monoclinic Bi3O4 (C2/c, No. 15) by r2SCAN+rVV10 => formation energy per atom -1.24 eV/atom
trigonal CN3P (P3, No. 143) by r2SCAN+rVV10 => volume per atom 17.0 Å³/atom
triclinic I5VY (P-1, No. 2) by r2SCAN+U+rVV10 (remark: the magnetic order is undecided) => max. atomic moment 2.68 μ_B, saturation magnetic polarisation Js 0.13 T, E(lowest non-FM order) − E(FM) 0.0 meV per magnetic atom
tetragonal Si2W5 (P4/nmm, No. 129) by DFT-r2SCAN => volume per atom 14.8 Å³/atom
monoclinic Ga4O3 (C2/m, No. 12) by DFT-r2SCAN => magnetic moment per atom 0.00 Bohr magnetons per atom
CaRuInGe2 (C2/m) by DFT-r2SCAN => volumetric mass density 6.30 g/cm3, energy above the convex hull of competing phases 32 meV per atom, atomization energy per atom 4.17 eV/atom, density of states at the Fermi level 0.20 per eV per atom
triclinic Cu2O5Zr2 (P-1, No. 2) by DFT-r2SCAN => magnetic moment per atom 0.03 Bohr magnetons per atom
tetragonal AgLi2O4Si (I-42m, No. 121) by DFT-r2SCAN => volume per atom 10.8 Å³/atom
triclinic AgCuF6S (P1, No. 1) by r2SCAN+rVV10 => E(lowest non-FM order) − E(FM) -29 meV per magnetic atom
B20 manganese silicide by DFT-PBEsol => max. atomic moment 0.91 μ_B, saturation magnetic polarisation Js 0.48 T, absolute DOS spin polarization at EF 32 %, E(lowest non-FM order) − E(FM) 20 meV per magnetic atom; vs measured: ordered moment 0.4 μB (cubic B20, for Mn, 0 K), saturation magnetisation 0.188 T (field-induced saturation, low temperature)
FeSi2 (P4/mmm) by DFT-r2SCAN => volume per atom 12.2 Å³/atom; vs measured: volume 12.88 Å³/atom (diffraction)
Zn4MoN4 (P-421m) by DFT-r2SCAN => magnetic moment per atom 0.00 Bohr magnetons per atom